## Hf3S5Se [#8]
optB88-vdW results
calculated min. direct gap: 0.942 eV
experimental value: Hf3S5Se (alloy, P-3m1): band gap = 1.73 eV (300 K, optical absorption edge)